Calculated properties

Task: estimate the mBJ result for a lead-for-aluminum substitution (4-fold site) in GaAlO₃ (Cm, No. 8) (doped with 25% lead).
Answer: theoretical largest gap near EF 1.875 eV and theoretical ε(lowest unoccupied) − ε(highest occupied) 0.250 eV
Experiment gives GaAlO3 (alloy, R-3c) a band gap of 6.45 eV (film, XPS energy-loss onset).

Task: estimate the WC result for the (10-10) surface of ZrN (P63/mmc) (11.1 Å film).
Answer: near-Fermi-level density of states (DOS, window half-width ≈ 0.2 eV) 0.381 states/eV per atom

Q: What does LDA+U give for a niobium-for-hafnium substitution in HfTiZr₂O₈ (I4̄2m, No. 121) (1 in every 5 substituted)?
A: The theoretical largest gap near EF is 2.966 eV and the theoretical ε(lowest unoccupied) − ε(highest occupied) is 0.522 eV.

Q: What does PBE+D3 give for a silver-for-zinc substitution in ZnTe (F4̄3m, No. 216) (1 in every 16 substituted) (remark: doubtful: it includes the strain energy of another functional's geometry)?
A: The energy of substitution is 1.2 eV.